DFT results

crystal  symmetry  case  theory  volume [Å³ per atom]  lab value
TiCo2  P63/mmc, No. 194  -  PET-OMat-S (machine-learned potential)  12.2  TiCo2 (Fd-3m): volume 12.55 Å³/atom (diffraction)
InGaS2  P-6m2, No. 187  -  LDA  22.5  -
GaN (gallium nitride)  -  -  PBEsol  11.8  volume 11.52 Å³/atom (diffraction)
eta2-AlCu  -  relaxed from C2/m  EAM (force field)  13.4  volume 14.03 Å³/atom (diffraction)
CsAuBr2Cl  Cm  at 1 GPa  PBEsol  30.3  -
D022 titanium trialuminide  I4/mmm, No. 139  at 1.5 GPa  LDA  15.0  -
IrPdGeSi  Pm, No. 6  +2.4% (100) biaxial strain  LDA  15.1  -
In4AlP4As  Cm, No. 8  -  SevenNet-0 (machine-learned potential)  25.7  -
Sn2GeSiO8  Pmmm, No. 47  -0.8% strain applied along the [100] axis  MACE-MPA-0 (machine-learned potential)  10.8  -
KLiSbNbO6  R3, No. 146  -  SevenNet-l3i5+D3(BJ) (machine-learned potential)  12.1  -
FeCoPtNi  Pmmm, No. 47  -  PBEsol  11.9  -
RuNiSi4  R-3m, No. 166  -  PBE  14.3  -
BiMnO3  R3c  -  PBEsol  12.0  -
Bi8Te9  R-3m  +1% biaxial strain in the (0001) plane  GFN1-xTB (tight binding)  31.0  unstrained Bi8Te9 (R-3m): volume 34.02 Å³/atom (diffraction)
SrBaPb2S6  I-42m  at 2 GPa  PET-OMAD-S (machine-learned potential)  26.7  -
Si3GeSn2  Imm2  +0.8% uniaxial strain along [001]  PET-OMAD-S (machine-learned potential)  24.8  -
InGaAlN3  Cm, No. 8  -  PET-OMAD-S+D3(BJ) (machine-learned potential)  12.1  -
Sr2HgGa2O6  R-3m  -  MACE-MPA-0 (machine-learned potential)  17.2  -
Be5ZnO6  Cm, No. 8  +2% (001) biaxial strain  PBE  8.1  -
CsCrP2Se7  C2, No. 5  +1% strain applied along the [100] axis  MACE-MPA-0 (machine-learned potential)  31.4  -
MoSeTe  P63mc, No. 186  -  rev-vdW-DF2  22.9  -
Al2Ga2P3As  Pm, No. 6  at 0.5 GPa  PET-MAD-S 1.6 (machine-learned potential)  20.9  -
PtPdSi2  P21/m, No. 11  -1.2% strain applied along the [001] axis  PBEsol  14.7  -
La2S2Te  I4/mmm, No. 139  at 6 GPa  PET-OMat-S (machine-learned potential)  27.0  -